First-principles data

compound  symmetry  case  functional  remark  result  measured
ordered Ga₀.₂Al₀.₈P  I4̄  (100) surface plane, d_slab = 17.4 Å  PBEsol+D3(BJ)  doubtful: it includes the strain energy of another functional's geometry  E_surf 1.80 J m⁻²  -
Pb₃SnO₄  Pm  two-dimensional crystal, number of layers: 1  HSE06  -  theoretical minimum direct band gap 3.244 eV  -
ordered Cd₀.₅Zn₀.₅Cl₂  C2/m  two-dimensional crystal, number of layers: 1  r2SCAN+D3(BJ)  -  conduction band minimum below the vacuum level 3.45 eV  -
Zr₂AlN  P6₃/mmc  -  PBE+SOC  -  electronic DOS in a window of about ±0.4 eV centered on the Fermi energy 0.381 states/eV per atom  -
Ta₂WMoSe₈  Pmm2  v_{Se}⁰ center (next to 2 Mo and 1 Ta), 24-atom cell, chemical potentials of the pure elements  PBE+D3(BJ)  -  ΔE_f 3.05 eV  -
LaYTaNbO8  C2  -  MACE-MPA-0 (machine-learned potential)  -  Voigt–Reuss–Hill shear modulus 55.11 GPa; Young's modulus E in the Hill approximation 144.6 GPa; maximum phonon frequency at Γ (simulation cell) 768.3 cm-1; E_mix (ref. LaYTa₂O₈ and LaYNb₂O₈, both C2) 0.321 meV per atom; Poisson's ratio from the Hill-averaged bulk and shear moduli 0.312; polycrystalline longitudinal elastic wave velocity v_l 5.579 km/s  -
Ta2WRu  P4/mmm  -  PBEsol  -  C13 175.0 GPa; C33 451.2 GPa; C44 97.58 GPa; Poisson's ratio from the Hill-averaged bulk and shear moduli 0.324; polycrystalline longitudinal elastic wave velocity v_l 4.970 km/s; transverse elastic wave velocity in the polycrystal 2.537 km/s  -
ZrWTi₂C₄  R3̄m  (112̄0) surface plane, d_slab = 6.2 Å  PBEsol  -  avg. NN distance r_NN 2.046 Å; film thickness (nucleus to nucleus) 4.767 Å; minimum interatomic distance 1.996 Å  -
Mg3CdO4  P4/mmm  F substituting for O (site 2 of 3), under -1% of biaxial strain in the (001) plane, 1 in 16  PBEsol  -  a 4.352 Å; length of lattice vector c 4.516 Å; mean distance between the dopant and its 6 nearest neighbours 2.297 Å; change in cell volume per atom 1.906 %  -
baddeleyite-type TaNO  -  (001) surface plane, d_slab = 10.1 Å  LDA  -  theoretical minimum direct band gap 1.734 eV  bulk TaNO (P21/c): smallest direct gap = 2.67 eV (powder, optical)
NaTl-type LiZn  Fd-3m  (111) surface, 3.6 Å film  LDA  -  electronic DOS in a window of about ±0.2 eV centered on the Fermi energy 0.499 states/eV per atom  -
Ga₅AlN₃P₃  P3m1  O_{N} center (next to 4 Ga), 1 out of 12  r2SCAN+rVV10  doubtful  substitutional energy -1.59 eV  -
SnGeSi₆O₁₆  C2/m  -  SevenNet-0+D3(BJ) (machine-learned potential)  -  bulk modulus 269 GPa  -
AuCuSn₂  -  (101̄0) slab, t ≈ 7 Å, outermost Sn atoms replaced with Sb  PBEsol  -  avg. NN distance r_NN 2.615 Å; thickness excluding van der Waals radii 5.953 Å; nearest-neighbour distance from a substitution site to the rest of the slab 2.687 Å  -
Cd₂Hg₂TeSe₃  P3m1  -  MACE-MPA-0 (machine-learned potential)  -  C44 11.58 GPa; maximum phonon frequency at Γ (simulation cell) 158.8 cm-1; E_mix (ref. CdHgTe₂ and CdHgSe₂, both P3m1) 5.958 meV per atom  -
ScInO3  R3c  (11-20) surface, 8.0 Å film  LDA  -  avg. NN distance r_NN 2.028 Å; film thickness (nucleus to nucleus) 6.854 Å; minimum interatomic distance 1.969 Å  -
Si4Sn3Ge  P-43m  neutral Sn interstitial, 32-atom cell  PBEsol  -  electronic DOS in a window of about ±0.4 eV centered on the Fermi energy 0.294 states/eV per atom  -
TaNbAsP  Imm2  (100) surface, 5.0 Å film  PBE  -  electronic DOS in a window of about ±0.2 eV centered on the Fermi energy 0.687 states/eV per atom  -
TeSe  C2  Br_{Te} center (site 2 of 2), 16.7% Br doping  PBEsol  -  a 13.11 Å; b lattice parameter 4.247 Å; length of lattice vector c 7.207 Å; mean distance between the dopant and its 2 nearest neighbours 3.032 Å; change in cell volume per atom 0.742 %  -
corundum-type vanadium(III) oxide  -  (0001) surface plane, d_slab = 4.8 Å  WC  -  workfunction 2.74 eV  V2O3 (R-3c): work function = 4.9 eV (photoemission spectroscopy)
GST124  R3m  I_{Te} center (next to 3 Sb), 1 out of 16  PET-OMat-S (machine-learned potential)  -  substitutional energy 0.08 eV  -
Al4HfZrC5  R3m  -  PBEsol  -  density 5.602 g cm⁻³; avg. NN distance r_NN 2.080 Å; a 3.321 Å; length of lattice vector c 40.75 Å; average bond length from Zr to its 6 closest atoms 2.355 Å; average bond length from Hf to its 6 closest atoms 2.337 Å  -
NbMoSSe₃  P3m1  -  r2SCAN+rVV10  -  electronic DOS in a window of about ±0.4 eV centered on the Fermi energy 0.367 states/eV per atom  -
Pb₃Sn₂Se₄S  Cm  -  r²SCAN  -  density 7.068 g cm⁻³; avg. NN distance r_NN 2.898 Å; a 14.22 Å; b lattice parameter 4.290 Å; length of lattice vector c 10.69 Å; angle between the a and c axes of the conventional cell 119.6 deg  -